DFT results

| Formula | Space group | System | Functional | Remark | Result | experimental value |
|---|---|---|---|---|---|---|
| Al$_{4}$NSb$_{3}$ | I$\bar{4}$2m, no. 121 | - | HSE06 | - | calculated smallest direct gap 0.947 eV | - |
| calcium thioaluminate | R$\bar{3}$m, no. 166 | - | r2SCAN+rVV10 | - | mean electron mass 0.30 electron masses | - |
| cadmium thioaluminate | P$\bar{4}$2m, no. 111 | - | r²SCAN | - | energy of formation -1.2 eV per atom | - |
| Mg$_{2}$Cu$_{3}$Si (magnesium copper silicide) | R$\bar{3}$m, no. 166 | - | r2SCAN-L | - | density of states within about 0.2 eV of the Fermi level 0.242 states/eV per atom | - |
| Lu2C3N6 | R-3c | +1.6% uniaxial strain along [1-100] | r²SCAN | - | energy relative to the unstrained cell 0.577 meV/atom; uniaxial stress, positive in tension 0.771 GPa | - |
| CrVO4-type GaPO4 | Cmcm | - | PBEsol | - | calculated band gap 3.2 eV | GaPO4 (P3121): band gap 7.1 eV |
| Ti$_{4}$Si$_{3}$GeSe$_{4}$ | I$\bar{4}$2m, no. 121 | - | PBEsol | doubtful: differences from other cells or methods may come from unequal k-meshes, smearings or other settings | lowest optical phonon at the zone centre (negative if imaginary) 133.1 cm⁻¹ | - |
| indium sulphide | C2/m, no. 12 | - | PBEsol | doubtful | static permittivity 26 | In2S3 (I41/amd): static permittivity 13.5 |
| Pd$_{4}$Ga intermetallic | Cmmm, no. 65 | using the Pd$_{4}$Si cell parameters | HSE06 | without LO-TO splitting | top optical phonon 264 cm⁻¹ | - |
| PdPtAgS$_{3}$ (palladium platinum silver sulfide) | C2/m, no. 12 | - | PBEsol | - | volume 18 Å³ per atom | - |
| LuSc$_{3}$N$_{4}$ (lutetium scandium nitride) | P$\bar{6}$m2, no. 187 | - | PBEsol | doubtful: the gap is so narrow that the bands may be inverted | hole mass (harmonic mean over directions) 0.334 m_e | - |
| BaSrIrGa intermetallic | R3m, no. 160 | - | PBEsol | doubtful | resistivity from phonons at 300 K (in the basal plane) 96.53 μΩ cm; resistivity from phonons at 300 K (along c) 89.56 μΩ cm; electron-phonon coupling constant λ 0.461; electrons' mean free path at 300 K 5.515 nm | - |